Computed values

When monoclinic ordered Hf0.5Ti0.5Ge2 (C2/m) is calculated with r2SCAN, the electronic density of states near the Fermi level (within about 0.2 eV) is 0.483 states/eV per atom. When trigonal Cs2RbNa15As6 (P31m) is calculated with HSE06, the theoretical band gap Eg is 0.39 eV. When SnPt3S4Se4 (P3m1) is calculated with r²SCAN+rVV10, the theoretical E_LUMO − E_HOMO is 0.126 eV. We ran r2SCAN on a neutral zinc interstitial (Zn_i) in rhombohedral CaZnPH (R-3m) (32-atom simulation cell) and found that its largest atomic shift in the host crystal is 0.115 Å. We ran r2SCAN on the (0001) hexagonal CrRh2 surface (P63/mmc) (t_film = 6.4 Å) and found that its electronic density of states near the Fermi level (within about 0.2 eV) is 0.671 states/eV per atom. When rhombohedral Ba2Pd6GaAs (R-3m) is calculated with PBEsol, the lowest zone-center optical phonon frequency (negative if imaginary) is 36.94 cm-1. When the (010) surface of PuCoC2 (Amm2) (9.0 Å film) is calculated with rVV10 (remark: doubtful), the vacuum work function is 4.05 eV. When a neutral phosphorus vacancy (V_P) (next to 1 Ga and 3 In) in orthorhombic In3GaP3As (Amm2) (32-atom simulation cell) is calculated with PBEsol (remark: doubtful), the total spin moment per cell is 0.317 Bohr magnetons and the maximum local spin moment is 0.031 Bohr magnetons. We ran MACE-MPA-0 (machine-learned potential) on monoclinic MnAgIn2Se3S (Cm) and found that its G_VRH is 7.64 GPa, its Young's modulus (Voigt–Reuss–Hill average) is 21.46 GPa, its frequency of the highest optical mode at Γ in the computed cell is 280.6 cm-1, its MnAgIn2Se4–MnAgIn2S4 mixing energy (I-42m endmembers as reference) is 3.267 meV/atom, its ν (Hill average) is 0.405 and its vL (polycrystal) is 3.111 km/s. When a copper atom occupying a nickel lattice site (Cu_Ni) in tetragonal RhNiP (P4/nmm) (on 1 of 8 sublattice sites) is calculated with PBEsol (remark: doubtful), the energy of substitution is 1.15 eV. We ran r2SCAN on monoclinic Cd2Zn4SSe5 (Cm) and found that its average volume per atom is 24.1 Å3/atom. We ran HSE06 on the (100) surface of SnGe7C2 (I-4m2) (7.4 Å film) and found that its electronic density of states near the Fermi level (within about 0.2 eV) is 0.167 states/eV per atom. We ran PET-MAD-S 1.6+D3(BJ) (machine-learned potential) on orthorhombic Ca8BiSbTe4Br2 (C222) and found that its bulk modulus K is 37 GPa. When a neutral F vacancy in Na3MoO3F3 (R3) (30-atom cell) is calculated with HSE06, the mean outward relaxation of the nearest neighbours around the defect is 0.131 Å and the largest atomic shift in the host crystal is 0.214 Å. When rhombohedral Ta3Nb4Co6 (R-3m) is calculated with PET-OMat-S (machine-learned potential), the bulk modulus K is 196 GPa. When a (100) film of LaCoNiP2 (about 8 Å thick) is calculated with BLYP, the magnetic moment per atom is 0.00 μB per atom. When a silver atom occupying a copper lattice site (Ag_Cu) (site 3 of 5) in tetragonal Pt7Cu5 (P4mm) (20% Ag substitution) is calculated with r2SCAN, the electronic density of states near the Fermi level (within about 0.4 eV) is 0.912 states/eV per atom. When rhombohedral CuCo3Ni2S8 (R3m) is calculated with PBEsol, the electronic density of states near the Fermi level (within about 0.4 eV) is 0.486 states/eV per atom. We ran r2SCAN on the (110) surface of Mn4Co3Ni (P4/mmm) (4.0 Å film) and found that its surface energy σ is 2.28 J m-2. When the (010) monoclinic aluminium oxide surface (C2/c) (t_film = 8.6 Å) is calculated with LDA, the theoretical band gap Eg is 3.53 eV. In experiments on bulk Al2O3 (R-3c), the band gap is 8.8 eV. When the (010) surface of ZrTiPt2Si2 (Pmc21) (7.4 Å film) is calculated with PBEsol+DMFT, the theoretical band gap Eg is 0.00 eV. When the (100) orthorhombic BaAu surface (Pnma) (t_film = 12.4 Å) is calculated with PBEsol, the vacuum work function is 2.06 eV. We ran HSEsol on the (110) orthorhombic Rh3Ni surface (Pmmm) (t_film = 8.6 Å) and found that its vacuum work function is 5.17 eV. When Zr substituting for Ca (next to 8 In, 3 Pt and 2 Sn) in Ca2Pt2In3Sn (Cm) (1 in 8) is calculated with PBEsol, the energy of substitution is 1.00 eV.